DFT results

Measurements on CrCl3 (C2/m) find a = 5.96, b = 10.319, c = 6.116 Å (monoclinic, powder, 293 K, neutron diffraction, on the paper's own axes). r²SCAN predicts that CrCl3 (chromium trichloride) (C2/m, monoclinic) has a lattice constant a of 6.010 Å, a lattice constant b of 10.407 Å, a lattice constant c of 6.328 Å and a cell angle β of 107.74 degrees.